First-principles data

[GGA-PBEsol] Hf3S2Se2Te2, 2D form, +0.5% biaxial strain in its plane: work function = 4.92 eV
[LDA] InTe (space group P63/mmc, No. 194): lowest optical phonon at the zone centre (negative if imaginary) = 19.07 cm⁻¹
[MACE-MPA-0 (machine-learned potential)] CaSrO4 (space group I422) (remark: without LO-TO splitting): highest zone-center phonon = 807 cm⁻¹
[GGA-PBEsol] CrBaSb2 (space group I4/mmm, No. 139), at 1.5 GPa: density of states within about 0.2 eV of the Fermi level = 0.719 states/eV per atom, largest spin moment on one atom = 3.023 μB
[LDA] antifluorite Mg2Ge: longitudinal speed of sound in a polycrystal = 6.054 km/s, transverse speed of sound in a polycrystal = 3.803 km/s, elastic Debye temperature = 454.0 K; vs experimental value: Debye temperature 363 K
[GGA-PBEsol] costibite CoSbS (space group Pmn21), at 7.5 GPa: volume = 15.6 Å³ per atom; vs experimental value: CoSbS (Pmn21) at ambient pressure: volume 17.15 Å³/atom (diffraction)
[GGA-PBE] TaAlBa2O6 (space group Fm-3m, No. 225): electron effective mass = 0.82 electron masses
[MACE-MPA-0 (machine-learned potential)] In2GaNAs2 (space group P3m1): elastic constant C44 = 21.08 GPa
[MACE-MPA-0+D3(BJ) (machine-learned potential)] Sr3ZnO4 (space group Pm-3m): shear modulus (Hill average) = 64.72 GPa, Young's modulus (Hill average) = 159.5 GPa, elastic constant C11 = 204.5 GPa, elastic constant C12 = 46.76 GPa, elastic constant C44 = 56.71 GPa, Poisson's ratio (Hill average) = 0.232
[PBE+D3(BJ)] PtSnS4 (space group C2/m, No. 12): formation energy = -0.50 eV per atom
[GGA-PBEsol] Sb2SeTe2, 2D form, -3% biaxial strain in its plane: mean distance to the nearest neighbour = 2.909 Å, height between the outermost atoms = 7.444 Å, shortest distance from Sb to its first shell of neighbours = 2.775 Å, longest distance from Sb to its first shell of neighbours = 3.113 Å
[MACE-MPA-0 (machine-learned potential)] Ag2Li (space group P-62m, No. 189), -1.2% uniaxial strain along [1-100]: energy relative to the unstrained cell = 0.459 meV/atom, uniaxial stress, positive in tension = -0.720 GPa
[GGA-PBEsol] SnPb2Si3Ge6 (space group P31m), -0.8% biaxial strain in the (0001) plane (remark: without LO-TO splitting): highest zone-center phonon = 346 cm⁻¹
[GGA-PBEsol] AuOsYLu (space group F-43m, No. 216): volume = 19.8 Å³ per atom
[PET-OMAD-S (machine-learned potential)] In2PAs (space group P-4m2, No. 115), +3% uniaxial strain along [001] (remark: without LO-TO splitting): highest zone-center phonon = 293 cm⁻¹
[GGA-PBE] GeSiO4 (space group C2, No. 5), on the lattice of SnSiO4: mean distance to the nearest neighbour = 1.689 Å, mean distance from the Ge site to its 4 nearest neighbours = 1.770 Å
[GGA-PBE] ScInN2 (space group P4/mmm): volume = 12.3 Å³ per atom
[PBE+D3] Ge3Si3N8 (space group Imm2, No. 44), +1.5% biaxial strain in the (001) plane: hole mass (harmonic mean over directions) = 0.726 m_e
[GGA-PBE] RuCo3Si8 (space group C2/m): density of states within about 0.4 eV of the Fermi level = 0.406 states/eV per atom
[r²SCAN] ZrHfBa2P4 (space group P4mm, No. 99) (remark: doubtful): density of states within about 0.2 eV of the Fermi level = 0.053 states/eV per atom
[GGA-PBEsol] B2 PtTi (space group Pm-3m, No. 221), at 9 GPa: density of states within about 0.2 eV of the Fermi level = 1.334 states/eV per atom, mean Fermi velocity = 4.156 10⁵ m/s
[GGA-PBEsol] GeCSi6 (space group Cm, No. 8), -2.4% biaxial strain in the (100) plane: density of states within about 0.2 eV of the Fermi level = 0.130 states/eV per atom, energy relative to the unstrained cell = 14.05 meV/atom, mean in-plane stress, positive in tension = -5.177 GPa
[Stillinger-Weber (force field)] hexagonal ZnSe, +0.75% biaxial strain in the (0001) plane: volume = 23.0 Å³ per atom; vs experimental value: unstrained ZnSe (P63mc): volume 22.39 Å³/atom (diffraction)
[LDA] Sc2H3P3O9 (space group P63/m, No. 176), +1.5% biaxial strain in the (0001) plane: computed band gap = 4.50 eV